DFT results

Compound; Symmetry; Case; Method; Result; experiment
AuTe₂I; Pmma; biaxial ε∥ = -1.2%, (001) plane; PBE; volume 32.5 Å³/atom; unstrained AuTe2I (Pmma): volume 30.24 Å³/atom (diffraction)
Ga₂InP₃; Imm2; 1 GPa; PBEsol; mean electron mass 0.09 m_e; -
BaSrZr2O6; P4/mmm; -; PBE0@PBE; calculated band gap 5.76 eV; -
Bi₂PrO₄I; P4/mmm; 4 GPa; PBEsol; "lattice constant a 3.927 Å; lattice constant c 9.077 Å; density 8.895 g/cm³; mean distance to the nearest neighbour 2.415 Å; shortest distance from Bi to its first shell of neighbours 2.242 Å; longest distance from Bi to its first shell of neighbours 2.242 Å"; Bi2PrO4I (P4/mmm) at ambient pressure: a = 3.969, c = 9.619 Å (diffraction)